First-principles data

| compound | symmetry | theory | calculated smallest direct gap [eV] | measured |
|---|---|---|---|---|
| yttrium orthotantalate | C2/m | revPBE0 | 6.848 | YTaO4 (C2/c): band gap = 5.0 eV (transmittance) |